Computed values

Within r2SCAN, a tetragonal TmAgMo₂O₈(201) slab (P4/nnc) is found to have a surface formation energy of 0.49 J m-2.
an orthorhombic CeRuRh(110) slab (Imma) was studied in r2SCAN, where its surface formation energy equals 1.41 J m-2.
InAlSe3 (P61) was studied in r2SCAN+rVV10, where its net spin moment equals 0.00 μB per atom.
an orthorhombic Sn₂(BF₄)F₃(001) slab (Pnma) was studied in r2SCAN+rVV10, where its surface formation energy equals 0.17 J m-2.
Within HSEsol, triclinic Ca₂V₂O₇ (P1̄) is found to have a calculated E_g of 4.70 eV. In experiments on it, the band gap is 2.67 eV (powder, UV-visible absorption edge).
Tl7AlSb8 (F-43m) was studied in r2SCAN+rVV10, where its bulk modulus K equals 40 GPa.
Within r2SCAN, cubic ScZr₃O (Pm3̄m) is found to have an elongation of the Wulff shape of 1, a degree of flatness of the equilibrium particle shape of 1, a proportion of the equilibrium particle surface occupied by the dominant facet type of 49.4 %, an area-averaged γ of the equilibrium crystal shape (ECS) of 1.52 J m-2, a formation energy of a 5-nanometer particle of -0.920 eV per atom and a sphericity of the equilibrium crystal shape of 0.93.
Within r2SCAN+rVV10, F in an interstitial position (Fᵢ) in tetragonal ordered Hg₀.₇₅Zn₀.₂₅Se (I4̄2m) is found to have a single-atom fluorine binding energy in the host of 1.66 eV, a lattice volume expansion due to a single fluorine interstitial of 1.0 Å³ and a change in total cell magnetisation on addition of one fluorine atom of 0.00 Bohr magnetons.
The (310) surface of Ga4As3P (P-43m) was studied in r2SCAN, where its surface formation energy equals 0.93 J m-2.
Within r2SCAN, tetragonal LaZn₁₁ (I4₁/amd) is found to have a bulk modulus K of 92 GPa.
cubic Mo₃PdPtN (P2₁3) was studied in r2SCAN, where its theoretical density equals 12.54 g/cm³, its decomposition energy ΔE_d (compound minus competing phases) equals -7 meV atom⁻¹, its cohesive energy equals 5.58 eV per atom and its D(E_F) equals 0.23 per eV per atom.
Within r2SCAN, a tetragonal TaCu(001) slab (P4/nmm) is found to have a WF of 3.66 eV.